Calculated properties

| Formula | Space group | Case | Method | Volume [Å³ per atom] | observed |
|---|---|---|---|---|---|
| tetragonal OsO4 | I-42m | 2 GPa | LDA | 13.1 | OsO4 (C2) at ambient pressure: volume = 16.43 Å³/atom (diffraction) |
| tetragonal Mg4Co | I4/m | - | WC | 18.2 | - |
| tetragonal In4PAs2Sb | P-4m2 | - | r²SCAN-L | 29.6 | - |
| tetragonal CsCa4As3 | P4/mmm | - | GGA-PBEsol | 35.0 | - |
| orthorhombic Hf6ScInN2 | Amm2 | - | PET-OMAD-S (machine-learned potential) | 17.7 | - |
| orthorhombic HfScPdAu3 | Imm2 | - | TM | 17.6 | - |
| FrYSe2 | R-3m | +0.8% uniaxial strain along [11-20] | PET-MAD-S 1.6 (machine-learned potential) | 34.1 | - |
| tetragonal BaAu3Si | I4mm | - | PET-MAD-S 1.6 (machine-learned potential) | 22.8 | - |
| C40 VSi2 | P6222 | - | optB88-vdW | 12.9 | volume = 12.82 Å³/atom (diffraction) |
| Mg2ScCu | F-43m | - | rev-vdW-DF2 | 18.9 | - |
| cubic Mg3La | Pm-3m | - | HSE06 | 28.4 | Mg3La (Fm-3m): volume = 26.29 Å³/atom (diffraction) |
| rhombohedral La2O3 | R-3c | - | r²SCAN | 17.6 | La2O3 (Ia-3): volume = 18.62 Å³/atom (diffraction) |